Na2MnSnSe4 (space group I-4, tetragonal); r2SCAN; V/N: 29 Å³/atom
GaAlPN (space group P-4m2, tetragonal); r²SCAN+D3(BJ); theoretical VBM–CBM gap: 0.0 eV
Na2LaScSeS3 (space group Pm, monoclinic); r2SCAN; V/N: 24 Å³/atom
SiP (space group P6_3/mmc, hexagonal); HSE06+D3(BJ); average DOS within approximately ±0.2 eV of the Fermi level: 0.159 states/eV per atom; Fermi velocity averaged over the Fermi surface: 13.11 10⁵ m/s; relative total energy (R-3m phase taken as zero): 177.2 meV atom⁻¹
SiC (space group Imm2), -1.6% biaxial strain in the (100) plane; GFN1-xTB (tight binding); V/N: 11 Å³/atom [measured: unstrained SiC (R3m): volume = 10.34 Å³/atom (diffraction)]
InGaAlN3 (space group P3m1, trigonal), (11-20) biaxial strain, ε_∥ = -3%, ε_⊥ = 0; r2SCAN; average nearest-neighbor distance: 1.899 Å; minimum distance from In to its nearest neighbors: 2.049 Å; maximum first-shell In–neighbour separation r_max: 2.130 Å
BaGa2SiSe6 (space group P1, triclinic); PBEsol; low-frequency dielectric constant: 14
GaAl2P2As (space group I-4m2, tetragonal), +3% equibiaxial strain in (001); GFN1-xTB (tight binding); energy relative to the unstrained structure: 10.77 meV atom⁻¹; mean in-plane stress σ_∥ (positive = tensile): 2.496 GPa
ordered Sn0.25Si0.75 (space group Pmma, orthorhombic), -1% uniaxial deformation along [001]; rMS-RPBEl; average DOS within approximately ±0.2 eV of the Fermi level: 0.089 states/eV per atom; energy relative to the unstrained structure: 0.605 meV atom⁻¹; applied uniaxial stress (σ > 0 for tension): -0.934 GPa
NbHf5C6 (space group P-3m1, trigonal); SG4; heat of formation: -1.0 eV atom⁻¹
SrHfAu2 (space group P4/mmm, tetragonal); PBEsol (remark: without LO-TO splitting); maximum zone-center phonon frequency (no LO-TO splitting): 138 cm-1
PbZn2HgS4 (space group I-42m, tetragonal); PBEsol; V/N: 24 Å³/atom